Simulation summary

At the DFT-PBEsol level, BiSbSe4 (#63) shows an average volume per atom of 32.3 A^3/atom.

At the CHGNet 0.3.0 (machine-learned potential) level, VOF (P21/c) shows an average volume per atom of 10.8 A^3/atom.

At the DFT (LDA) level, Zn3GeO4 (#8) shows a theoretical E_gap of 0.00 eV.

At the DFT-r2SCAN level, L12 CuNi3 shows a largest on-site spin moment of 0.614 μ_B.

At the DFT (LDA) level, Sr3CuFe2O6 (#123) shows an average volume per atom of 12.3 A^3/atom.

According to PET-MAD-S 1.6 (machine-learned potential), GaVC2 (#156) (biaxially strained by +3.6% in the (0001) plane) has an average volume per atom of 12.4 A^3/atom.

At the DFT-r2SCAN level, ordered Ga1.5Al0.5O3 (#146) shows a CBM effective mass of 0.30 m_e.

According to EAM (force field), TaW3Ag (#8) (-1% axial strain in the [001] direction) has an energy difference ΔE with respect to the unstrained lattice of 1.669 meV/atom and a uniaxial stress (+ tensile, − compressive) of -3.188 GPa.

At the CHGNet 0.3.0 (machine-learned potential) level, CuPt-ordered Ga0.5Al0.5As shows a wavenumber of the lowest-lying optical phonon at the Brillouin zone centre (negative if imaginary) of 31.64 cm-1.

At the AM05 level, PtSi (#221) (remark: doubtful: it includes the strain energy of another functional's geometry) shows an enthalpy of formation of -0.32 eV atom⁻¹. When PtSi (Pnma) is measured, the formation enthalpy is -120 kJ/mol, or -0.62 eV/atom (298.15 K).

At the DFT-PBE level, CoCuSbAs (P3m1) shows an enthalpy of formation of -0.01 eV atom⁻¹.

At the DFT-r2SCAN level, B3 MgSe shows a modulus of rigidity (Hill average) of 17.92 GPa, a VRH Young's modulus of 48.07 GPa, a stiffness matrix element C11 of 63.79 GPa, a stiffness matrix element C12 of 43.67 GPa and a stiffness matrix element C44 of 26.38 GPa.